Computed values

Calculations on BaCa6Mg6 intermetallic in Immm, no. 71 with isotropic Eliashberg theory in r2SCAN yield an isotropic Migdal–Eliashberg critical temperature of 0.0 K.
With isotropic Eliashberg theory in r2SCAN, we obtain for Sc2RuIn in Fm-3m (spin-orbit: if heavy) an isotropic Migdal–Eliashberg critical temperature of 0.0 K.
With isotropic Eliashberg theory in r2SCAN, we obtain for BaAgIn4 intermetallic in Cmcm, no. 63 an isotropic Migdal–Eliashberg critical temperature of 1.0 K.
Calculations on TcSi (technetium silicide) in P2_13, no. 198 with isotropic Eliashberg theory in r2SCAN yield an isotropic Migdal–Eliashberg critical temperature of 2.9 K.
Calculations on Al5Si in P4/mmm (spin-orbit: if heavy) with isotropic Eliashberg theory in r2SCAN yield an isotropic Migdal–Eliashberg critical temperature of 5.7 K.
In the lab, LaSe (Fm-3m) shows a superconducting temperature of 1.02 K (NaCl type). With isotropic Eliashberg theory in r2SCAN, we obtain for rock-salt LaSe in Fm-3m an isotropic Migdal–Eliashberg critical temperature of 0.6 K.
Calculations on PrPdAl intermetallic in P-62m, no. 189 with isotropic Eliashberg theory in PBEsol yield an isotropic Migdal–Eliashberg critical temperature of 0.9 K.
Measurements on ZrGe2 (Cmcm) find a superconducting temperature of 0.3 K (oC12 (ZrSi2)). Calculations on ZrGe2 (zirconium germanide) in Cmcm, no. 63 with isotropic Eliashberg theory in r2SCAN yield an isotropic Migdal–Eliashberg critical temperature of 0.0 K.
Calculations on Sr2Ag5Ga5 intermetallic in Pmmm, no. 47 with isotropic Eliashberg theory in r2SCAN yield an isotropic Migdal–Eliashberg critical temperature of 2.2 K.
With isotropic Eliashberg theory in r2SCAN, we obtain for CuAl5 intermetallic in Cmcm, no. 63 (spin-orbit: if heavy) an isotropic Migdal–Eliashberg critical temperature of 0.1 K.
With isotropic Eliashberg theory in r2SCAN, we obtain for Zr5O2N5 in C2/m an isotropic Migdal–Eliashberg critical temperature of 0.7 K.
Experimentally, BaSi2 (P-3m1) has a superconducting temperature of 6.8 K (at the onset, from the electrical resistivity). Calculations on trigonal BaSi2 with isotropic Eliashberg theory in PBEsol yield an isotropic Migdal–Eliashberg critical temperature of 0.4 K.
Calculations on Ti3ON in R3c, no. 161 with isotropic Eliashberg theory in PBEsol yield an isotropic Migdal–Eliashberg critical temperature of 5.3 K.
With isotropic Eliashberg theory in r2SCAN, we obtain for B1 HfC an isotropic Migdal–Eliashberg critical temperature of 0.0 K.
Calculations on Hf3ZrO (hafnium zirconium oxide) in C2/m, no. 12 with isotropic Eliashberg theory in r2SCAN yield an isotropic Migdal–Eliashberg critical temperature of 0.0 K.
Experimentally, Al2La (Fd-3m) has a superconducting temperature of 3.23 K. Calculations on cubic Laves phase Al2La in Fd-3m, no. 227 with isotropic Eliashberg theory in PBEsol yield an isotropic Migdal–Eliashberg critical temperature of 2.8 K.
Calculations on KAgCd intermetallic in Imm2, no. 44 with isotropic Eliashberg theory in r2SCAN yield an isotropic Migdal–Eliashberg critical temperature of 0.0 K.
Calculations on ScWC2 (scandium tungsten carbide) in I4_1/amd, no. 141 with isotropic Eliashberg theory in PBEsol yield an isotropic Migdal–Eliashberg critical temperature of 6.6 K.
With isotropic Eliashberg theory in r2SCAN, we obtain for PrPd2Ga3 intermetallic in P6/mmm, no. 191 an isotropic Migdal–Eliashberg critical temperature of 1.3 K.
With isotropic Eliashberg theory in r2SCAN, we obtain for SrPdIn in Pnma an isotropic Migdal–Eliashberg critical temperature of 0.0 K.
With isotropic Eliashberg theory in r2SCAN, we obtain for CaAgAs2 (calcium silver arsenide) in Pnma, no. 62 an isotropic Migdal–Eliashberg critical temperature of 1.9 K.
With isotropic Eliashberg theory in r2SCAN, we obtain for Hf3ZrN2 (hafnium zirconium nitride) in Pm, no. 6 an isotropic Migdal–Eliashberg critical temperature of 0.8 K.
Calculations on ZrRhCu intermetallic in Cmcm, no. 63 with isotropic Eliashberg theory in r2SCAN yield an isotropic Migdal–Eliashberg critical temperature of 0.4 K.
Calculations on Rh2Cu intermetallic in P-3m1, no. 164 with isotropic Eliashberg theory in r2SCAN yield an isotropic Migdal–Eliashberg critical temperature of 0.0 K.
With isotropic Eliashberg theory in r2SCAN, we obtain for InTi3N2 (indium titanium nitride) in P6_3/mmc, no. 194 an isotropic Migdal–Eliashberg critical temperature of 7.5 K.
With isotropic Eliashberg theory in PBEsol, we obtain for CaNi5Si2 in Immm an isotropic Migdal–Eliashberg critical temperature of 0.0 K.
With isotropic Eliashberg theory in r2SCAN, we obtain for LaIrPdGe2 (lanthanum iridium palladium germanide) in P4/nmm, no. 129 an isotropic Migdal–Eliashberg critical temperature of 2.6 K.
Experiment gives NbAl3 (tI8 (Al3Ti type), I4/mmm) a superconducting temperature of 0.64 K. With isotropic Eliashberg theory in PBEsol, we obtain for D022 NbAl3 in I4/mmm an isotropic Migdal–Eliashberg critical temperature of 0.0 K.
With isotropic Eliashberg theory in r2SCAN, we obtain for Sc3SiSe2 in C2/c, no. 15 an isotropic Migdal–Eliashberg critical temperature of 0.0 K.
Calculations on Sc6Sb5S in C2/m, no. 12 with isotropic Eliashberg theory in r2SCAN yield an isotropic Migdal–Eliashberg critical temperature of 0.0 K.
Calculations on CoIn3 intermetallic in P4_2/mnm, no. 136 with isotropic Eliashberg theory in PBEsol yield an isotropic Migdal–Eliashberg critical temperature of 0.0 K.
Calculations on Sc5TiN6 (scandium titanium nitride) in C2/m, no. 12 with isotropic Eliashberg theory in r2SCAN yield an isotropic Migdal–Eliashberg critical temperature of 0.0 K.